Within r2SCAN meta-GGA, rhombohedral ScF3 (R-3c) (remark: doubtful) is found to have a volume of 16.4 Å³/atom. Measurements on ScF3 (Pm-3m) find a volume of 16.15 Å³/atom (300 K, diffraction).

Within rev-vdW-DF2, BN (Fmm2) (+1% uniaxial strain along [010]) (remark: without LO-TO splitting) is found to have a top optical phonon of 1342 cm-1. When unstrained BN (hexagonal, AA' stacking, P63/mmc) is measured, the highest zone-centre phonon is 1367 cm⁻¹ (infrared spectroscopy).

Within MACE-MPA-0 (machine-learned potential), Sn2GeSi5 (Cm) is found to have a shear modulus (Hill average) of 29.07 GPa, a Young's modulus (Hill average) of 76.29 GPa, a Poisson's ratio (Hill average) of 0.312, a Vickers hardness (empirical estimate) of 4.389 GPa, a longitudinal speed of sound in a polycrystal of 5.240 km/s and a transverse speed of sound in a polycrystal of 2.738 km/s.

TaB (Fm-3m) (on the lattice of TaC) was studied in optB88-vdW, where its density of states within about 0.2 eV of the Fermi level equals 0.172 states/eV per atom and its mean Fermi velocity equals 6.547 10⁵ m/s.